1. α-iron(II) sulphate (space group Cmcm, No. 63), spins ferromagnetic: HSE06 hybrid DFT largest atomic spin magnetic moment 3.723 μB; vs experimental value: FeSO4 (orthorhombic, Cmcm): ordered moment 4.1 μB (for Fe, 4.2 K)
2. Y$_2$Sc$_2$GaN$_5$ (space group R3m, No. 160): DFT (PBEsol) CBM effective mass 0.27 m_0
3. silicon(IV) oxide (space group Fd$\bar{3}$m, No. 227): HSE06@PBE computed lowest direct bandgap 7.218 eV; vs experimental value: SiO2 (P42/mnm): optical gap 8.75 eV (single crystal, 290 K, optical absorption threshold)
4. CaZn2O3 (space group C2): SevenNet-l3i5 (machine-learned potential) formation enthalpy -1.9 eV/atom
5. hcp Au (space group P63/mmc), +0.5% biaxial strain in the (11-20) plane: EAM (force field) strain energy 0.447 meV per atom, average in-plane stress (tensile positive) 0.874 GPa
6. FeNiSi$_4$ (space group R$\bar{3}$m, No. 166): MACE-MPA-0 (machine-learned potential) K$_0$ 147 GPa
7. ordered Sn$_{0.125}$Si$_{0.875}$C (space group P3m1, No. 156): GFN1-xTB (tight binding) directional harmonic mean hole mass ⟨1/m$_h$*⟩⁻¹ 1.220 m_0, isotropic shear modulus μ (Hill approximation) 127.0 GPa, VRH Young's modulus 314.9 GPa, elastic modulus C$_{11}$ 397.7 GPa, elastic modulus C$_{12}$ 127.4 GPa
8. HfWCSi (space group R3m, No. 160): DFT-LDA computed energy gap 0.0 eV